Computed values

HSE06 run on O28 Re1 S4 Sb5 [P1] finished: calculated energy gap = 2.90 eV
an optimally tuned hybrid with spin-orbit coupling run on In1 Mg1 O5 P1 [Pnma] finished: calculated energy gap = 6.40 eV
PBEsol run on C3 Re4 W1 [P-6m2] finished: calculated energy gap = 0.00 eV
HSE06 run on As1 Ga3 In1 Sb3 [P63mc] finished: calculated energy gap = 0.33 eV
DD-RSH-CAM with spin-orbit coupling run on MgZn3Te4 [I-42m] finished: calculated energy gap = 2.61 eV; vs experimental value: MgZn3Te4 (alloy, F-43m): band gap = 2.4 eV (UV-vis-NIR transmittance)
HSE06 run on zinc sulfide [P63/mmc] finished: calculated energy gap = 2.67 eV; vs experimental value: ZnS (phase not stated): band gap = 3.68 eV (bulk, approximate value)
HSE06 with spin-orbit coupling run on Mg3Te2Se [Cc] finished: calculated energy gap = 2.98 eV
HSE06 run on Bi1 Cu16 O32 Y7 [P2] finished: calculated energy gap = 1.78 eV
HSE06 run on BaInGeF [P4/nmm] finished: calculated energy gap = 0.00 eV
HSE06 run on S5 Te1 W3 [P31m] finished: calculated energy gap = 1.18 eV
HSE06 run on Hg1 Nb7 S16 [P2/c] finished: calculated energy gap = 0.00 eV
HSE06 run on Cs2 Cu1 Na1 O28 Ta8 Y4 [C2] finished: calculated energy gap = 3.60 eV
HSE06 with spin-orbit coupling run on C2 Mg1 Si2 [R-3m] finished: calculated energy gap = 0.87 eV
HSE06 run on PbSb2(PO4)2(P2O7)2 [R-3] finished: calculated energy gap = 2.15 eV
HSE06 run on As2 Cd2 Sr6 Te5 [R-3m] finished: calculated energy gap = 1.13 eV
G0W0 with spin-orbit coupling run on Cd1 S1 Se1 [Pmn21] finished: calculated energy gap = 1.43 eV
HSE06 run on Cu1 Mo1 O8 Te1 V1 [P-1] finished: calculated energy gap = 1.94 eV
r2SCAN run on Sc2ZrMoN4 [P2/c] finished: calculated energy gap = 0.00 eV
TASK run on zinc blende boron phosphide [F-43m] finished: calculated energy gap = 1.48 eV; vs experimental value: band gap = 2.0 eV (adamantine, 300 K)
G0W0 with spin-orbit coupling run on lithium tellurate [P4122] finished: calculated energy gap = 5.59 eV
an optimally tuned hybrid with spin-orbit coupling run on As1 Cd2 Se2 Y1 [P-3m1] finished: calculated energy gap = 0.56 eV
GW (G0W0@HSE06) run on Be16 Mg7 N15 [C2/m], start: HSE06 finished: calculated energy gap = 3.48 eV
r2SCAN run on B6 Ta1 Ti2 [R-3m] finished: calculated energy gap = 0.00 eV
HSE06 run on germanium monosulfide [Pnma] finished: calculated energy gap = 0.37 eV; vs experimental value: GeS (orthorhombic layered alpha-GeS, Pnma): band gap = 1.69 eV (0 K, optical absorption)
HSE06 run on In1 O8 Te2 V1 [P21/c] finished: calculated energy gap = 4.09 eV
r2SCAN run on Ti2Ta18Hg3Cd [P4mm] finished: calculated energy gap = 0.00 eV
r2SCAN run on Au4 Pt7 Ti3 [Cmmm] finished: calculated energy gap = 0.00 eV
r2SCANh run on Sr23CePoTe7O48 [P-1] finished: calculated energy gap = 1.71 eV
HSE06 run on Mo1 O12 Y6 [R-3] finished: calculated energy gap = 3.84 eV
r2SCAN run on Cs1 Sc1 Te2 [I4/mcm] finished: calculated energy gap = 1.88 eV
HSE06 run on beta-Y2Si2O7 [C2/m] finished: calculated energy gap = 6.59 eV
r2SCAN+rVV10 run on Ba2 La3 P7 Pd9 [P-6] finished: calculated energy gap = 0.00 eV